r2SCAN meta-GGA run on NaYAsBr [P4/mmm] finished: mass per unit volume = 4.38 g/cc, decomposition energy (negative if stable) = 35 meV/atom, cohesive energy (E_coh) = 4.13 eV atom⁻¹, DOS at E_F = 0.02 per eV per atom
r2SCAN meta-GGA run on La2Zr2O7 [Fd-3m] finished: total magnetic moment per atom = 0.0 μB per atom
HSE06 hybrid DFT run on Li2SiAs2 [Ibam] finished: calculated smallest direct gap = 1.67 eV
diffusion Monte Carlo on cohesion (with LDA's fixed nodes, against r²SCAN+rVV10) run on ScHS [P-6m2] finished: DMC correction to the cohesive energy = -0.22 eV atom⁻¹
GLLB-SC run on LiBeN [P2_1/c] finished: calculated E_g (GLLB-SC) = 5.25 eV
HSE06 hybrid DFT run on HfTeSe [P3m1] finished: calculated smallest direct gap = 1.31 eV
r²SCAN+U run on Rb3Co3F14 [C2/m] finished: mean atomic volume = 18 Å³ per atom
HSE06 hybrid DFT run on KNaSO4 [Cc] finished: calculated smallest direct gap = 6.80 eV, mass per unit volume = 2.33 g/cc
HSE06 hybrid DFT run on Cu3SiBS5 [P1] finished: calculated bandgap = 2.6 eV
r2SCAN meta-GGA run on NaCuFe4O8 [R3m] finished: mean atomic volume = 11 Å³ per atom
HSE06 hybrid DFT run on NaMgAs [F-43m] finished: calculated smallest direct gap = 1.73 eV
HSE06+D3 run on YBi2O4Cl [P4/mmm] finished: ΔH_f = -2.2 eV atom⁻¹
r2SCAN meta-GGA run on Na3AlP2 [I-42d] finished: mass per unit volume = 2.09 g/cc, cohesive energy (E_coh) = 2.82 eV atom⁻¹ [lab value: Na3AlP2 (orthorhombic, Ibam): density 1.94 g/cm³ (calculated from X-ray cell)]
r2SCAN meta-GGA run on Cs2PdF6 [Fm-3m] finished: mean atomic volume = 20 Å³ per atom [lab value: volume 20.25 Å³/atom (diffraction)]
r2SCAN meta-GGA run on TbPd6Au [Fm-3m] finished: majority-minus-minority spin polarisation of the current = 0.0 %
r2SCAN meta-GGA run on KCr5S8 [C2/m] finished: maximum on-site magnetic moment = 2.71 Bohr magnetons
r²SCAN+rVV10 run on Eu8Bi4H2O [I4/mmm] finished: mass per unit volume = 8.42 g/cc, decomposition energy (negative if stable) = 5 meV/atom, cohesive energy (E_coh) = 3.79 eV atom⁻¹, DOS at E_F = 0.25 per eV per atom
r²SCAN+rVV10 run on Bi2Te3 [P-3m1] finished: mean atomic volume = 36 Å³ per atom [lab value: Bi2Te3 (R-3m): volume 33.87 Å³/atom (diffraction)]
r2SCAN meta-GGA run on Na5FeO3 [Cm] finished: total magnetic moment per atom = 0.0 μB per atom
HSE06 hybrid DFT run on LiAlO2 [P6_3mc] finished: calculated bandgap = 8.4 eV
r²SCAN+rVV10 run on NiSe2 [P-3m1] finished: total magnetic moment per atom = 0.0 μB per atom
r2SCAN meta-GGA run on LaOsC2 [Cc] finished: ΔH_f = -0.2 eV atom⁻¹
vdW-DF-cx run on CuI [C2/m] finished: mass per unit volume = 5.87 g/cc, decomposition energy (negative if stable) = 86 meV/atom [lab value: CuI (marshite, γ, sphalerite type, F-43m): density 5.68 g/cm³]
r²SCAN+rVV10 run on CsAuO2 [Cmcm] finished: mean atomic volume = 24 Å³ per atom
r2SCAN meta-GGA run on CmBO3 [P2_1] finished: ΔH_f = -3.2 eV atom⁻¹
HSE06 hybrid DFT run on Hg3SnF6 [R-3] finished: calculated smallest direct gap = 3.36 eV
r²SCAN+U run on Ra2CoNbO6 [I4/mmm] finished: mean atomic volume = 14 Å³ per atom
r2SCAN meta-GGA run on SrReO3 [Pnma] finished: weak magnetisation μ0M = 0 mT
r2SCAN meta-GGA run on Ba2CoH5 [I4mm] finished: total magnetic moment per atom = 0.0 μB per atom
r²SCAN+U run on MnWO4 [F-43m] finished: ΔH_f = -2.1 eV atom⁻¹ [lab value: MnWO4 (huebnerite, P2/c): formation enthalpy -312 kcal/mol (298 K)]
r²SCAN+rVV10 run on Zn5(ClO4)(NO3)9 [P1] finished: mean atomic volume = 12 Å³ per atom
r²SCAN+rVV10 run on InSnGeTe [P-3m1] finished: mass per unit volume = 5.60 g/cc, decomposition energy (negative if stable) = 13 meV/atom, cohesive energy (E_coh) = 3.38 eV atom⁻¹